First-principles data

Ga2NbO5 (Pc); DFT-r2SCAN; density: 5.50 g/cm³; energy above competing phases: 27 meV/atom; cohesive energy: 5.63 eV/atom
ScFe4Si2 (Pnnm), (210) surface; DFT-r2SCAN; surface energy: 2.27 J/m²
rock-salt palladium hydride; r2SCAN+rVV10; energy of formation: -0.08 eV per atom
Cu3WO5 (Amm2); r2SCAN+U; largest atomic moment: 0.56 μB; magnetisation: 0.00 T; lead of parallel spins over the best other order: -15 meV per magnetic atom
silicon diiodide (R-3); DFT-HSE06; calculated least direct gap: 3.07 eV
Pb3ZrO5 (P21/c); r2SCAN+rVV10; volume: 17.9 Å³ per atom
NiTiSiO5 (Pnnm); r2SCAN+U; net moment: 0.00 μB per atom
La2In3N5 (Pmn2_1); DFT-r2SCAN; density: 6.79 g/cm³; energy above competing phases: 8 meV/atom; cohesive energy: 4.56 eV/atom; states at Fermi level: 0.01 per eV per atom
BiInNbTe5 (P3); r2SCAN+rVV10; energy of formation: -0.31 eV per atom
Ba3Sc2Cr2P2O5 (I4/mmm); DFT-r2SCAN; bulk modulus: 89 GPa
L12 CoPd3, double counting: fixed, kelvin: 600; PBEsol+DMFT at 600 K with a fixed double counting; magnetic ions' share of the states at the poorer edge of the gap by DMFT, taken as 0 if there is no gap or a wide band sets it: 0.00 %
NiPd11Tl4H3 (Pmmm); DFT-r2SCAN; shear modulus: 47 GPa; Young's modulus: 127 GPa
Mn3Be (Pm-3n); revTPSS; calculated band gap: 0.00 eV
boron oxide-II, gap: G0W0; G0W0@r2SCAN; calculated least direct gap by G0W0, before the exciton: 12.36 eV
NaCo3Ru4O12 (Im-3); DFT-r2SCAN; largest atomic moment: 1.83 μB; magnetisation: 0.00 T; size of the spin polarisation at Fermi level: 100 %
ScMn3P3 (Cm); r2SCAN+rVV10; largest atomic moment: 3.62 μB; magnetisation: 0.08 T; size of the spin polarisation at Fermi level: 5 %; lead of parallel spins over the best other order: -112 meV per magnetic atom
RbKAgO(NO3) (Pca2_1), start: r²SCAN; derived from DFT (r2SCAN); band gap of the r2SCAN run from which G0W0 starts: 1.00 eV
silver indium sulfide (Fd-3m); G0W0@r2SCAN; least direct gap by G0W0 from r2SCAN: 0.60 eV; excess of the least direct gap over the band gap by G0W0 from r2SCAN: 0.00 eV [measured: AgInS2 (chalcopyrite, I-42d): band gap 1.9 eV (direct, at unspecified low temperature, electroreflectance)]
AgBe2InTe4 (I-4), light: sun, lifetime: 1, gap: HSE06, bands: semilocal; AMSET (on r2SCAN's bands); mobility of electrons in the cell: 229.1 cm²/(V s); mobility of holes in the cell: 97.6 cm²/(V s)
Sr2Y2Se5 (Pnma); DFT-r2SCAN; volume: 28.8 Å³ per atom
HfTi2N4 (C2/m); DFT-r2SCAN; calculated band gap: 0.00 eV
Na2Ti3Cl8 (R3m), treated as non-magnetic; r2SCANh; volume: 21.5 Å³ per atom [measured: Na2Ti3Cl8 (R3m): volume 22.04 Å³/atom (diffraction)]
yttrium monocarbide (P2_1/c); r2SCAN+rVV10; energy of formation: -0.45 eV per atom
RuCuZn2 (I4/mmm), (100) surface; DFT-r2SCAN; surface energy: 1.75 J/m²